Sc2SeTe2, sheet, in-plane uniaxial ε = +1.2%, ⊥ shortest lattice translation by PBEsol => hole eff. mass (directional harmonic avg.) 0.171 m0, strain energy 0.817 meV atom⁻¹, in-plane uniaxial stress (+ tensile, − compressive) 0.838 N/m
BiNbO4 (Pnna) by PBE => volume 14.4 A^3/atom [experiment: volume 13.83 Å³/atom (diffraction)]
TiMg2GeO6 (R3, rhombohedral), (10-10)-plane biaxial strain: -2.4%, cell clamped out of plane by PBE => calculated lowest direct bandgap 3.358 eV
Zn3SiO5 (P4/nmm, tetragonal), biaxially strained by -0.5% in the (001) plane by rigid-ion Morse (force field) => volume 10.3 A^3/atom
Co7Mn (P4/mmm, tetragonal), biaxially strained by +1% in the (110) plane by PBE => lattice strain Δd/d0 of the (110) planes -0.707 %
1T-SnSSe by PET-MAD-S 1.6+D3(BJ) (machine-learned potential) (remark: without LO-TO splitting) => highest phonon wavenumber at q = 0 (without LO–TO splitting) 323 1/cm
Co3Fe3Si2 (R3m, rhombohedral), biaxially strained by -1.5% in the (0001) plane by PBEsol (remark: doubtful) => DOS near EF (about ±0.2 eV) 0.473 states/eV per atom, spin polarization near the Fermi level -8.44 %
IrPtGeSi (Pmn21, orthorhombic) by PBEsol => calculated bandgap energy 0.00 eV
ZrWSiGe (Pmm2, orthorhombic) by revTPSS => calculated bandgap energy 0.00 eV
Co3Al (P-3m1), -1% uniaxial strain along [11-20] by PBE => a 2.594 Å, unit-cell edge length c 7.951 Å, theoretical density 7.356 g/cm3, average distance from each atom to its closest neighbor 2.472 Å, smallest first-neighbour distance of aluminum 2.508 Å, maximum distance from Al to its first-shell neighbors 2.594 Å
HfSSe (P3m1), +1% biaxial strain in the (0001) plane by PBE+D3(BJ) => lattice strain Δd/d0 of the (0001) planes -0.404 %
rock-salt ZrC (Fm-3m) by revPBE => DOS near EF (about ±0.2 eV) 0.154 states/eV per atom, mean Fermi speed 5.633 10⁵ m/s